[mTASK] γ''-Ni3Nb (I4/mmm), -1% uniaxial strain along [001]: density of states within about 0.2 eV of the Fermi level = 0.369 states/eV per atom, mean Fermi velocity = 4.537 10⁵ m/s
[HSE06+D3] monoclinic GaBr2I (C2/m): calculated band gap = 2.86 eV
[r2SCAN+D3(BJ)] orthorhombic C4H16Cl6N2Pt (Immm): volume = 13.3 Å³ per atom
[DFT (PBEsol)] cubic cadmium oxide (CdO) (Fm-3m), -1% biaxial strain in the (001) plane: volume = 12.7 Å³ per atom [expt.: unstrained CdO (Fm-3m): volume = 12.94 Å³/atom (diffraction)]
[DFT-LDA] β-gallium selenide, +0.5% uniaxial strain along [0001]: median energy of the optical transitions = 4.449 eV
[r2SCAN meta-GGA] tetragonal Bi2MnSr (I-4m2), at 1.5 GPa: calculated band gap = 0.00 eV
[SevenNet-0 (machine-learned potential)] monoclinic Ga2Si2S7 (C2/m): lowest optical phonon at the zone centre (negative if imaginary) = -54.87 cm⁻¹
[DFT (PBEsol)] tetragonal Al8W (I4/mmm), +1% biaxial strain in the (001) plane: volume = 15.9 Å³ per atom
[vdW-DF2] tetragonal AuKH3 (I4/mmm): hole mass (harmonic mean over directions) = 0.357 m_e, shear modulus (Hill average) = 10.49 GPa, Young's modulus (Hill average) = 26.69 GPa, elastic constant C11 = 30.42 GPa, elastic constant C12 = 17.05 GPa
[r2SCAN meta-GGA] CdAg3 (Pnma): volume = 18.0 Å³ per atom
[HSE06 hybrid DFT] hexagonal GaAgLa (P6_3/mmc): lowest optical phonon at the zone centre (negative if imaginary) = 51.69 cm⁻¹
[DFT (PBEsol)] rhombohedral HfKS2 (R-3m) (remark: doubtful: two programs disagree under PBEsol): volume = 21.2 Å³ per atom
[SevenNet-l3i5 (machine-learned potential)] tetragonal UAsSe (I4/mmm): lowest optical phonon at the zone centre (negative if imaginary) = 56.88 cm⁻¹
[HSE06 hybrid DFT] tetragonal GaInCdGeN4 (I-4), -3% uniaxial strain along [100]: volume = 13.1 Å³ per atom
[SevenNet-l3i5 (machine-learned potential)] V2Ta3W2C7 (R3m): volume = 10.4 Å³ per atom
[HSE06 hybrid DFT] monoclinic Ag5LaSe4 (C2/m), +1.6% biaxial strain in the (100) plane, other dimensions held: calculated smallest direct gap = 0.597 eV
[AM05] trigonal Al4GaBAs6 (P3m1): calculated band gap = 0.34 eV
[DFT (PBEsol)] orthorhombic FeHf3 (Cmcm), +3% biaxial strain in the (001) plane: density of states within about 0.2 eV of the Fermi level = 1.198 states/eV per atom, energy relative to the unstrained cell = 16.36 meV/atom, mean in-plane stress, positive in tension = 4.246 GPa
[DFT (PBEsol)] orthorhombic Al2NiCe (Cmcm): density = 5.847 g/cm³, mean distance to the nearest neighbour = 2.522 Å, lattice constant a = 4.056 Å, lattice constant b = 10.38 Å, lattice constant c = 6.823 Å, mean distance from the Ce site to its 13 nearest neighbours = 3.170 Å
[r2SCAN meta-GGA] MgGeP2 (Cm): density = 2.937 g/cm³, mean distance to the nearest neighbour = 2.336 Å [expt.: MgGeP2 (sphalerite, F-43m): density = 2.92 g/cm³ (298 K, X-ray)]
[HSE06 hybrid DFT] hexagonal ZrHfSbP (P-6m2) (remark: without LO-TO splitting): highest zone-center phonon frequency = 383 cm⁻¹
[r2SCAN+D3(BJ)-ATM+SOC] orthorhombic CH4N2O (Pnma): volume = 8.0 Å³ per atom
[SCAN+rVV10] tetragonal FeRu2Hf3 (P4/mmm), at 12 GPa: density of states within about 0.2 eV of the Fermi level = 0.263 states/eV per atom, spin polarisation near the Fermi level = 24.83 %, largest spin moment on one atom = 0.797 μB
[HSE06 hybrid DFT] trigonal GaAl6ScAs8 (P3m1): calculated band gap = 1.66 eV
[rVV10] monoclinic C4H21NO6 (P2_1/m), at 2 GPa: volume = 7.0 Å³ per atom [expt.: C4H21NO6 (P21/m) at ambient pressure: volume = 8.27 Å³/atom (100 K, diffraction)]
[DFT (PBEsol)] hexagonal SnKP (P6_3mc): bulk modulus = 31 GPa
[PET-OMAD-S (machine-learned potential)] monoclinic C26H12Cl4GaS14 (P2_1/m) (remark: doubtful: it includes the strain energy of another functional's geometry): formation energy = 0.03 eV per atom
[BLYP] hexagonal Cu5Hg (P-62m): density of states within about 0.2 eV of the Fermi level = 0.288 states/eV per atom, shear modulus (Hill average) = 32.40 GPa, Young's modulus (Hill average) = 89.72 GPa, elastic constant C11 = 168.5 GPa, elastic constant C12 = 116.7 GPa, elastic constant C13 = 96.70 GPa
[r2SCAN+D3(BJ)] face-centered cubic xenon: volume = 61.3 Å³ per atom
[OFR2] trigonal PdCr2Te6 (P-31m), +0.5% uniaxial strain along [11-20]: net magnetic moment = 0.58 μB per atom
[DFT (PBEsol)] tetragonal InCoTiTa (P4mm), on the lattice of HfTiCoIn: density of states within about 0.2 eV of the Fermi level = 0.926 states/eV per atom, mean Fermi velocity = 2.416 10⁵ m/s, spin polarisation near the Fermi level = -4.01 %, largest spin moment on one atom = 0.841 μB, magnetocrystalline anisotropy (positive for an easy axis) = 0.062 meV/atom, magnetocrystalline anisotropy per volume (positive for an easy axis) = 0.592 MJ/m³
[DFT-LDA] Pb3SnHg2Te6 (Cmmm): density of states within about 0.4 eV of the Fermi level = 0.350 states/eV per atom